Formula	Symmetry	Case	experiment	Functional	Cell volume per atom [Å³/atom]
trigonal ZnSnTeO6	P312, trigonal	-	-	DFT-r2SCAN	11.7
orthorhombic strontium pyrotantalate (Sr2Ta2O7)	Cmcm, orthorhombic	-	Sr2Ta2O7 (Cmc21): volume = 13.84 Å³/atom (diffraction)	DFT-r2SCAN	14.0
PbSnSSe	R-3m	-3% biaxial strain in the (0001) plane	-	PET-MAD-S 1.6 (machine-learned potential)	26.4
GdPd2In	Fm-3m	+2% biaxial strain in the (001) plane	unstrained GdPd2In (Fm-3m): volume = 19.27 Å³/atom (diffraction)	DFT-PBEsol	19.3
tetragonal Cd2SiS4	I-42m, tetragonal	-	-	DFT (LDA)	23.1
rhombohedral In3Te4	R-3m, rhombohedral	biaxially strained by -1% in the (0001) plane	-	DFT (LDA)	29.3
cubic MgSn	Pm-3m, cubic	-	-	vdW-DF3-opt2	24.0
hexagonal Ti4InC2S	P-6m2, hexagonal	-	-	DFT-PBEsol	13.4
tetragonal LaCoSi3	I4mm, tetragonal	-	-	PET-OMat-S (machine-learned potential)	16.9
orthorhombic AlB4N5	Imm2, orthorhombic	at 12 GPa	-	WC	6.5
orthorhombic Ca2PdAu	Immm, orthorhombic	-	-	DFT-PBEsol	21.9
cubic Rb2LiAsF6	Fm-3m, cubic	-	-	PET-MAD-S 1.6 (machine-learned potential)	14.6
tetragonal BeMgSi2As4	I-42m, tetragonal	-	-	DFT-r2SCAN	21.0
tetragonal TaMo5Pt2	P-4m2, tetragonal	-	-	BEEF-vdW	16.1
tetragonal ordered BaZr0.5Ti0.5N2	P4mm, tetragonal	-	-	DFT-HSE06	17.0
r-BN	R3m	at 3 GPa	BN (F-43m) at ambient pressure: volume = 5.91 Å³/atom (diffraction)	rev-vdW-DF2	8.3
shandite-type Ni3In2Se2	-	-	-	DFT-r2SCAN	17.1
monoclinic CaGaH5	P2_1, monoclinic	biaxially strained by +2% in the (001) plane	-	r2SCAN+D3(BJ)	10.6
cubic potassium auride oxide (K3AuO)	Pm-3m, cubic	-	volume = 28.78 Å³/atom (diffraction)	DFT (LDA)	26.0
tetragonal VCuPd2	P4/mmm, tetragonal	-	-	r2SCAN+SOC	13.6
W2Ti	Cmcm	-	-	DFT-r2SCAN	15.9
MgCdSeTe	R3m	-	-	DFT-PBEsol	30.3
rhombohedral Al7P4As3	R3, rhombohedral	-	-	DFT-PBEsol	21.4
monoclinic ordered Mg0.5Hg0.5Te0.25Se0.75	Cm, monoclinic	-	-	DFT-r2SCAN	29.4
rhombohedral WSTe	R3m, rhombohedral	-	-	BEEF-vdW	23.2
orthorhombic Sn2SiGe3	Imm2, orthorhombic	-	-	DFT-PBEsol	26.0
Ta2GeB	P63/mmc	-	-	N12	14.4
RaAuSeF	P4/nmm	-	-	DFT-r2SCAN	23.5
Nb5Fe	P4/mmm	-	-	DFT-HSE06	17.1
tetragonal CoNi2Ga	P4/mmm, tetragonal	-	-	DFT-r2SCAN	11.3
SrRhGe3	I4mm	-	-	PET-OMat-S (machine-learned potential)	20.6
monoclinic Cs4AuHCl2	P2/m, monoclinic	+0.5% strain applied along the [010] axis	-	DFT-HSE06	43.8